According to HSE06 hybrid DFT, tantalum nitride (TaN) (space group #194) has a cell volume per atom of 10.5 Å^3/atom. Experiment gives TaN (P63/mmc) a volume of 9.89 Å³/atom (diffraction).